DFT results

formula & symmetry & system & method & remark & highest Γ-point phonon frequency [cm-1] & experimental value \\
\hline
tetragonal ZrSiTe (zirconium silicon telluride) & P4/nmm & - & r2SCAN+rVV10 & doubtful: it relaxed to a cell whose proportions differ from the given one's by over 8%; without LO-TO splitting & 342 & - \\
orthorhombic VTa & Cmmm & - & MACE-MPA-0 (machine-learned potential) & without LO-TO splitting & 175 & - \\
trigonal Sn$_2$SbAuTe$_5$ & P3m1 & - & SevenNet-l3i5 (machine-learned potential) & without LO-TO splitting & 152 & - \\
CaB2SnO6 & R-3 & - & GGA-PBEsol & without LO-TO splitting & 1222 & - \\
orthorhombic ordered Hf$_{0.5}$Zr$_{0.5}$O$_2$ & Cmmm & - & GGA-PBEsol & without LO-TO splitting & 784 & - \\
orthorhombic TiW & Cmmm & biaxial ε$_∥$ = +1%, (010) plane & EAM (force field) & without LO-TO splitting & 272 & - \\
PdNiSi & F-43m & - & PET-OMat-S (machine-learned potential) & without LO-TO splitting & 280 & - \\
beta-moly disilicide & - & +2.4% [1$\bar{1}$00] uniaxial strain & DFT-LDA & without LO-TO splitting & 424 & unstrained MoSi2 (I4/mmm): highest zone-centre phonon 440 cm⁻¹ (Raman scattering) \\